First-principles data

Within GGA-PBEsol, a 2D form of HfSn₂STe₄Se is found to have a work function φ of 5.24 eV.
Within GGA-PBEsol, GaAl₄P₅ in Imm2, orthorhombic is found to have a directional harmonic mean hole mass ⟨1/m_h*⟩⁻¹ of 0.317 mₑ.
Within LDA, ZrGeO₄ in I4̄m2, tetragonal (remark: without LO-TO splitting) is found to have a highest Γ-point phonon frequency of 737 cm⁻¹. When ZrGeO4 (I41/a) is measured, the highest zone-centre phonon is 802 cm⁻¹ (powder, Raman spectroscopy).
Ag2Nb3S6Te in Amm2 was studied in WC, where its average DOS within approximately ±0.4 eV of the Fermi level equals 0.389 states/eV per atom.
BaAl₂ZrO₆ in R32, rhombohedral was studied in GGA-PBEsol, where its directional harmonic mean hole mass ⟨1/m_h*⟩⁻¹ equals 1.024 mₑ.
orthorhombic PtSi in Pnma was studied in GGA-PBEsol, where its average DOS within approximately ±0.4 eV of the Fermi level equals 0.251 states/eV per atom.
KMgBi in P4/nmm, tetragonal (+2.25% shear strain between [100] and [001]) was studied in r²SCAN (remark: without LO-TO splitting), where its highest Γ-point phonon frequency equals 252 cm⁻¹.
HfZr₃O₈ in Pmm2, orthorhombic (+3% biaxial strain in the (010) plane) was studied in GGA-PBE, where its theoretical electronic band gap equals 4.12 eV.
Within GGA-PBE, In₃Ga₂Al₃N₈ in P3m1, trigonal (+2.4% uniaxial strain along [11-20], other dimensions held) is found to have an energy difference ΔE with respect to the unstrained lattice of 5.803 meV per atom and a σ (uniaxial, tension positive) of 5.966 GPa.
A 2D form of W₂MoS₆ (+0.8% uniaxial strain in its plane, at right angles to a shortest lattice vector) was studied in GGA-PBEsol, where its energy difference ΔE with respect to the unstrained lattice equals 0.684 meV per atom and its uniaxial stress (tension positive) equals 1.121 N/m.
Within GGA-PBE, Ti₅Ge₃ in P6₃/mcm, hexagonal (-3% uniaxial strain along [1-100]) is found to have an average DOS within approximately ±0.4 eV of the Fermi level of 0.723 states/eV per atom.
Within PET-MAD-S 1.6 (machine-learned potential), a 2D form of WMoSe₄ (-2% biaxial strain in its plane) is found to have a lowest optical-branch frequency at the BZ center (negative for an imaginary mode) of 106.1 cm⁻¹.
Within MACE-MPA-0 (machine-learned potential), Ba₂SrTi₃O₉ in Amm2, orthorhombic (-0.75% uniaxial strain along [100]) is found to have a volume of 13.1 Å^3/atom.
Within PBE+D3(BJ), TlAlAs₂ in P4/mmm, tetragonal (at 4.5 GPa) is found to have a volume of 19.9 Å^3/atom.
strontiofluorite (SrF₂) was studied in GGA-PBEsol, where its static dielectric constant κ equals 7.3. As measured, SrF2 (Fm-3m) has a static permittivity of 6.45 (single crystal, 300 K, at 8.5 GHz).
HfGeNb2O8 in Pmm2 was studied in rVV10, where its average DOS within approximately ±0.4 eV of the Fermi level equals 0.394 states/eV per atom.